Calculated properties

Formula, Space group, Case, experiment, Method, Remark, Result
HfSnS4, No. 156, +1.5% biaxial strain in the (0001) plane, -, vdW-DF-C09, -, strain energy 4.755 meV/atom; half-trace of the in-plane stress tensor (compression negative) 2.216 GPa
Li2RbPSe2S2, No. 42, -, -, PBEsol, -, vt (polycrystal) 2.034 km s⁻¹; Debye temperature ΘD from the average sound velocity 236.4 K
SrPdRhGe2, No. 119, -, -, HSE06, -, average volume per atom 19.4 Å³ per atom
BaNi3, No. 166, -2% uniaxial strain along [0001], -, r2SCAN, without LO-TO splitting, top zone-centre optical mode 261 cm⁻¹
zircon-type LuVO4, I41/amd, -, highest zone-centre phonon 899 cm⁻¹ (Raman), PBEsol, without LO-TO splitting, top zone-centre optical mode 907 cm⁻¹
Zr2TaSiC4, P3m1, -1.5% biaxial strain in the (11-20) plane, -, MACE-MPA-0 (machine-learned potential), without LO-TO splitting, top zone-centre optical mode 647 cm⁻¹
SrAsH, No. 11, -, -, r2SCAN+D3(BJ)-ATM+SOC, -, average volume per atom 22.0 Å³ per atom
SrZrPt2, No. 123, -, -, PET-OMat-S (machine-learned potential), -, bulk elastic modulus 85 GPa
KRb3Sr4Bi3As, No. 107, -, -, PBEsol, -, ω_max(Γ) of the simulation cell 150.5 cm⁻¹; ΔH_mix relative to KRb3Sr4Bi4 (I4mm) and KRb3Sr4As4 (I4mm) 7.755 meV/atom
Ti2NSb, No. 160, -, -, MACE-MPA-0 (machine-learned potential), -, minimum optical phonon frequency ω_min at the Γ point (imaginary modes negative) 102.2 cm⁻¹
Ga5PAs3Sb, No. 44, -, -, r2SCAN, -, lattice parameter a 4.043 angstrom; unit cell dimension b 4.044 angstrom; cell parameter along the c axis 28.57 angstrom; crystallographic density Dx 5.161 g/cm^3; ⟨dNN⟩ 2.459 angstrom
KIrF6, No. 166, -, -, WC, -, net spin moment 0.25 μ_B/atom